marcasite-type RuAs₂
functional: HSEsol
a: 5.377 angstrom
b-axis lattice constant: 6.135 angstrom
unit-cell edge length c: 2.942 angstrom
measured: a = 5.428, b = 6.183, c = 2.969 Å (diffraction, on the paper's own axes)

Co₂TiSi in Fm3̄m
functional: r2SCAN+D4
atomic volume: 11.6 Å3/atom

KB₆ in Pm3̄m
functional: PBE0
ΔE_f: 0.02 eV/atom

CdCl2-type CoCl₂ in R3̄m, r2SCAN+U+rVV10 relaxed structure
functional: r2SCAN+U+rVV10 with independent particles and HSE06's gap
ε_∞: 3.54

ordered Ba₀.₉Sr₀.₁TiO₃ in P4
functional: HSE06+D3
ε_∞: 5.14

elpasolite Cs₂NaBiCl₆
functional: r2SCAN+rVV10
atomic volume: 31.2 Å3/atom
measured: volume = 31.87 Å³/atom (298 K, diffraction)

B1 LaS
functional: rVV10
remark: the same as its TO mode, since it is a metal in this method
longitudinal optical phonon frequency at the Γ point: 251 cm^-1

Gd2O3 in Ia-3, on the r2SCAN structure
functional: HLE17
calculated band-gap energy: 2.66 eV
measured: band gap = 5.2 eV

RbAg2SbS4 in P3221
functional: r2SCAN+D3
atomic volume: 26.2 Å3/atom
measured: volume = 26.49 Å³/atom (diffraction)

Li₂ZnGe in F4̄3m
functional: BEEF-vdW
ΔE_f: -0.31 eV/atom

α-Sr3(PO4)2 in R-3m
functional: rev-vdW-DF2
ΔE_f: -3.06 eV/atom
measured: formation enthalpy = -4129 kJ/mol (298 K)

Be₄Si₂O₇(OH)₂ in Cmc2₁
functional: RPBE
elastic stiffness constant C33: 217 GPa
elastic stiffness constant C44: 83.6 GPa
elastic stiffness constant C66: 59.9 GPa